Formula & Symmetry & Functional & Result & observed \\
\hline
PbTiO$_3$ & R3m & r2SCAN+rVV10 & cell volume per atom 12.4 Å³/atom & PbTiO3 (P4mm): volume = 12.66 Å³/atom (90 K, diffraction) \\
ScSI & R-3m & rev-vdW-DF2 & elastic stiffness coefficient c$_{33}$ 30.95 GPa; elastic stiffness coefficient c$_{44}$ 8.60 GPa; polycrystalline Poisson's ratio ν (Hill average) 0.337; hole conductivity effective mass (directional harmonic mean) 0.689 m₀ & - \\